Crystal & Space group & Functional & Compression modulus [GPa] & measured \\
\hline
Nb3Se3S & P63/m & r2SCAN meta-GGA & 86 & - \\
majindeite (Mg2Mo3O8) & - & r2SCAN meta-GGA & 180 & - \\
Nb2Te2S & P21/m & r2SCAN meta-GGA & 65 & - \\
Mn3Co20B6 & Fm-3m & r2SCAN meta-GGA & 200 & - \\
lithium hafnium iodide Li2HfI6 & R-3 & r²SCAN+D4 & 13 & - \\
CoPt4 & I4/mmm & r2SCAN meta-GGA & 254 & - \\
trirutile MgTa2O6 & - & r2SCAN meta-GGA & 199 & bulk modulus = 205.8 GPa (powder, high-pressure synchrotron X-ray diffraction) \\
intermetallic NdLu2Ni9 & R-3m & r2SCAN meta-GGA & 150 & - \\
lanthanum silver antimonide LaAgSb2 & P4/nmm & r2SCAN meta-GGA & 65 & bulk modulus = 67.5 GPa (tetragonal ZrCuSiAs-type, powder, 300 K, synchrotron XRD under pressure) \\
SnC6P2H18Cl4 & P21/c & r2SCAN meta-GGA & 6 & - \\
Tl2TiTeO6 & R3 & r²SCAN+rVV10 & 42 & - \\
manganese vanadium oxide Mn3V2O8 & Cmce & r²SCAN+U+rVV10 & 115 & bulk modulus = 116 GPa (high-pressure XRD to 12 GPa) \\
Pt6CuSn & Fm-3m & r2SCAN meta-GGA & 232 & - \\
ordered MgSn0.5Ge0.5N2 & Pmn21 & r2SCAN meta-GGA & 148 & - \\
zirconium tantalum germanide Zr2TaGe2 & P4/mbm & DFT (PBEsol) & 160 & - \\
zinc zirconium nitride ZnZrN2 & I41/amd & r²SCAN+rVV10 & 188 & - \\